With GGA-PBE, we obtain for a (110)-oriented surface of zinc-blende FeN (7.5 Å film) a surface energy γ of 1.40 J m⁻².
With DFT-LDA, we obtain for a (110)-oriented surface of diamond cubic Si (Fd-3m) (7.7 Å film, hydrogen-capped) a γ (relative to bulk and molecular H2) of 0.039 J m⁻².
With GGA-PBEsol, we obtain for neutral antisite titanium on the calcium sublattice in cubic CaTiO3 (Pm-3m) (40-atom cell) a computed maximum gap around the Fermi energy of 1.753 eV and a computed HOMO-LUMO energy gap ΔEHL of 0.000 eV. Measurements on undoped CaTiO3 (Pnma) find a band gap of 3.62 eV.
With r²SCANh, we obtain for Ga3AlO6 (R3) a computed maximum gap around the Fermi energy of 5.113 eV and a computed HOMO-LUMO energy gap ΔEHL of 5.113 eV. When Al0.5Ga1.5O3 (alloy, monoclinic beta, C2/m) is measured, the band gap is 5.15 eV (film, XPS energy loss onset).
With r²SCAN, we obtain for the (10-10) surface of Sn3SeTe2 (P-3m1) (3.8 Å film) (remark: doubtful: it includes the strain energy of another functional's geometry) a surface energy γ of 0.46 J m⁻².
With MACE-MPA-0 (machine-learned potential), we obtain for neutral antisite molybdenum on the tungsten sublattice (next to 3 Ge and 7 Si) in W2MoGeSi5 (Cm) (27-atom cell, from the pure elements) a formation enthalpy of -0.47 eV.
With HSE03, we obtain for a two-dimensional (2D) nanosheet of SnGeBi4Se8 a computed HOMO-LUMO energy gap ΔEHL of 0.128 eV.
With GGA-PBE, we obtain for the (100) surface of alpha-PbO2-type GeO2 (Pbcn) (4.4 Å film) a mean nearest-neighbour (NN) spacing of 1.774 Å, a slab thickness between the outermost nuclei of 4.157 Å and a minimum distance between any two atoms of 1.752 Å.
With PBE0@PBE, we obtain for a (001)-oriented surface of baddeleyite-type NbNO (5.1 Å film) an electron affinity of 4.15 eV.
With GGA-PBE, we obtain for HfTiN2 (P4/mmm) an average DOS within approximately ±0.2 eV of the Fermi level of 0.378 states/eV per atom and a mean Fermi velocity ⟨vF⟩ of 7.844 10⁵ m/s.
With r²SCAN, we obtain for a copper-on-zinc substitution in Mg2ZnO3 (P-3m1) (1 in 9) a total magnetization of the cell of 1 μ_B and a largest atomic spin magnetic moment of 0.666 μ_B.
With r²SCAN, we obtain for a (010)-oriented surface of Mo2CoS4 (C2/m) (8.0 Å film) a work function Φ of 4.98 eV.
Calculations on ScHfCo2In (Cmmm) with GGA-PBEsol yield a computed VBM–CBM gap of 0.00 eV.
With GGA-PBEsol, we obtain for a neutral aluminum monovacancy (site 3 of 3) in Na7Al3O8 (P-1) (36-atom cell, from the pure elements) a formation enthalpy of 11.82 eV.
With r²SCAN, we obtain for the (100) surface of NiIrSi2 (Pmn21) (5.2 Å film) a work function Φ of 4.89 eV.
Calculations on CoRuGeSi (P4mm) with GGA-PBEsol yield a computed VBM–CBM gap of 0.00 eV.